HSE06 gives SnTaNbO6 [Cm] (-0.5% biaxial strain in the (001) plane) (remark: without LO-TO splitting) a highest-frequency Γ mode without LO–TO splitting of 897 1/cm. HSE06 gives BiCuS4Zr [Imma] (external pressure of 2 GPa) a calculated minimum vertical band gap of 1.048 eV. rVV10 gives Cu2TeI6 [R-3] a me* of 0.33 m0. In experiments on Pt (Fm-3m), the volume is 15.08 Å³/atom (diffraction). PET-MAD-S 1.6 (machine-learned potential) gives Pt [P6_3/mmc] an average volume per atom of 15.5 Å^3/atom. PET-OMAD-S (machine-learned potential) gives FeSi [Pm-3m] (at 3 GPa) an average volume per atom of 10.1 Å^3/atom. r2SCAN gives Mg3RuSc2 [P4/mmm] a wavenumber of the lowest-lying optical phonon at the Brillouin zone centre (negative if imaginary) of 99.39 1/cm. PBEsol gives Mo2RhV [P4/mmm] an elastic stiffness c13 of 224.6 GPa, an elastic stiffness c33 of 326.6 GPa, an elastic stiffness c44 of 84.98 GPa, a polarization-averaged intraband plasma energy of 5.164 eV, an unscreened plasma energy in the basal plane of 5.230 eV and an intraband plasma frequency ωp (E ∥ c) of 5.029 eV. r2SCAN predicts that Ba2P [I4/mmm] (remark: doubtful) has a N(E) within ~0.4 eV of EF of 0.464 states/eV per atom. PET-OMat-S (machine-learned potential) predicts that ScMoN3 [Ama2] has a K0 of 134 GPa. r2SCAN gives KLuSe2 [P-3m1] (biaxially strained by +2% in the (10-10) plane, cell otherwise fixed) a wavenumber of the lowest-lying optical phonon at the Brillouin zone centre (negative if imaginary) of 71.22 1/cm, a ⟨ε∞⟩ of 4.877 and a long-wavelength index of refraction (isotropic average) of 2.208. HSE06 predicts that VW3 [P4/mmm] has a wavenumber of the lowest-lying optical phonon at the Brillouin zone centre (negative if imaginary) of 158.1 1/cm. PET-OMat-S (machine-learned potential) gives Al4RhSi2Sr [P4/mmm] an average volume per atom of 18.8 Å^3/atom.